First-principles data

PBE0 predicts that Au substituting for Pd (6-fold site) in MgPd3O6 (Cmmm) (1 in 12) (remark: doubtful) has a calculated largest eigenvalue gap in the neighborhood of the Fermi level of 1.630 eV. Experiment gives Ba2BiTaO6 (R-3) a band gap of 3.2 eV (film, 40 nm, optical absorption). HSE06 predicts that a hafnium-for-barium substitution (HfBa) in rhombohedral Ba$_{2}$BiTaO$_{6}$ (1 in 8) has a calculated largest eigenvalue gap in the neighborhood of the Fermi level of 2.575 eV and a calculated occupied-unoccupied gap of 1.712 eV. HSE06 gives Mg$_{25}$Mn$_{2}$Se$_{27}$ (I$\bar{4}$m2) (middle pair) a calculated largest eigenvalue gap in the neighborhood of the Fermi level of 3.312 eV, a calculated occupied-unoccupied gap of 3.312 eV, a net μ$_{spin}$ per cell of 10 Bohr magnetons, a largest single-site spin moment (m$_{max}$) of 4.563 Bohr magnetons and a pair interaction energy E$_{int}$ (negative values indicate attraction) of 0.000 eV. Measurements on SnS2 (P-3m1) find a band gap of 2.1 eV (n-type). HSE06 predicts that SnS2 (Fd-3m) has a calculated largest eigenvalue gap in the neighborhood of the Fermi level of 2.086 eV and a calculated occupied-unoccupied gap of 2.086 eV. HSE06+D3 predicts that an oxygen-for-chlorine substitution (OCl) (site 3 of 3) in TiN$_{3}$Cl$_{3}$ (P$\bar{1}$) (8.33% O) (remark: doubtful) has a calculated largest eigenvalue gap in the neighborhood of the Fermi level of 2.408 eV. optB88-vdW gives an yttrium-for-scandium substitution (YSc) in Ba$_{2}$Sc$_{2}$O$_{5}$ (P4/mmm) (1 in 8) a calculated largest eigenvalue gap in the neighborhood of the Fermi level of 1.592 eV and a calculated occupied-unoccupied gap of 1.592 eV. r2SCAN gives a strontium-for-barium substitution (SrBa) (6-fold site) in Ba$_{3}$SeO$_{6}$ (R$\bar{3}$) (1 in 9) a calculated largest eigenvalue gap in the neighborhood of the Fermi level of 3.485 eV and a calculated occupied-unoccupied gap of 3.485 eV. r2SCAN gives a germanium-for-arsenic substitution (GeAs) (site 2 of 2) in ordered BeSiP$_{0.5}$As$_{1.5}$ (C2) (1 in 24) a calculated largest eigenvalue gap in the neighborhood of the Fermi level of 1.083 eV and a calculated occupied-unoccupied gap of 0.000 eV.